| Formula | Space group | Method | Heat of formation [eV/atom] | measured |
|---|---|---|---|---|
| rhombohedral TiF3 | R-3c | rVV10 | -3.47 | formation enthalpy = -1436.2 kJ/mol (298 K) |
| L12 YPt3 | Pm-3m, cubic | HSE06+D3 | -1.16 | formation enthalpy = -347.6 kJ/mol (direct synthesis calorimetry) |